Computed values

compound & space group & system & theory & calculated electronic band gap [eV] & expt. \\
\hline
BaPdCdGa & R3m & - & HSE06 & 0.00 & - \\
Li2AlIrO4 & P2/m & +2% biaxial strain in the (100) plane & r2SCAN+SOC & 1.94 & - \\
Al2BP3 & P3m1 & at 6 GPa & PBE0 & 2.26 & - \\
tetragonal WPtCu & P4/nmm & +2% biaxial strain in the (110) plane & HSE06 & 0.00 & - \\
tetragonal PbSnSe2 & P4/mmm & - & rVV10 & 0.00 & - \\
orthorhombic InAl3AsSb3 & Amm2 & - & HSE06 & 0.91 & - \\
Zr2NiSn & P21/m & - & PBEsol & 0.00 & - \\
Ca2HgZnS4 & R3m & - & r2SCAN+D4 & 1.43 & - \\
triclinic NiC2N2S2 & P-1 & - & rVV10 & 0.51 & NiC2N2S2 (C2/m): band gap 2.5 eV (powder, diffuse reflectance) \\
tetragonal Sr2InO3H & I4mm & - & HSE06 & 3.98 & - \\
MgSn2 & C2/m & on the lattice of InSn2 & HISS & 0.00 & - \\
orthorhombic perovskite MgTiO3 & Pnma & - & DD-r2SCANH & 4.41 & MgTiO3 (R-3): band gap 3.7 eV (298 K) \\
Rb2NiO2 & I4/mmm & - & HSE06 & 3.79 & - \\
monoclinic Li2CdSiSe2STe & Cm & +1.6% biaxial strain in the (001) plane & HSE06 & 2.38 & - \\
orthorhombic YNi4Ga & Cmmm & on the lattice of YNi4Si & HISS & 0.00 & - \\
half-Heusler TiPtGe & F-43m & +3% biaxial strain in the (110) plane & mBEEF & 0.80 & - \\
ZrRuTe & F-43m & - & DSH & 1.53 & - \\
monoclinic SrZnAs & C2/m & on the lattice of SrZnP & HSE06 & 0.86 & - \\
triclinic SrScF5 & P-1 & on the lattice of SrAuF5 & rVV10 & 3.85 & - \\
monoclinic Ag2Ga2SeTe3 & C2 & - & HSEsol & 1.22 & - \\
monoclinic Lu2CuAl3 & Cm & - & rVV10 & 0.00 & - \\
MgGa2S3Se & P1 & - & M06 & 4.18 & - \\
rhombohedral InAl3N4 & R3m & - & LDA & 1.30 & - \\
tetragonal PbPtO4 & I41md & - & LDA & 0.36 & - \\
tetragonal ZrZnAg & P4/nmm & - & HSE06 & 0.00 & - \\
rhombohedral LiScPb2O6 & R3 & - & r2SCAN+rVV10 & 1.54 & - \\
orthorhombic SrCa2Se3 & Immm & - & PBEsol & 1.93 & - \\
tetragonal ZrIn2Si & I4/mmm & - & HSE06 & 0.00 & - \\
orthorhombic Ce2Ru2Zn & Immm & on the lattice of La2Ru2Zn & r2SCAN & 0.00 & - \\
half-Heusler ZrPdSn & - & +2% biaxial strain in the (111) plane & GW (G0W0 from PBEsol) & 0.48 & - \\
GaAlBAs3 & Imm2 & - & HSE06 & 1.36 & - \\
tetragonal Zr4CdGa & I422 & - & HSE06 & 0.00 & - \\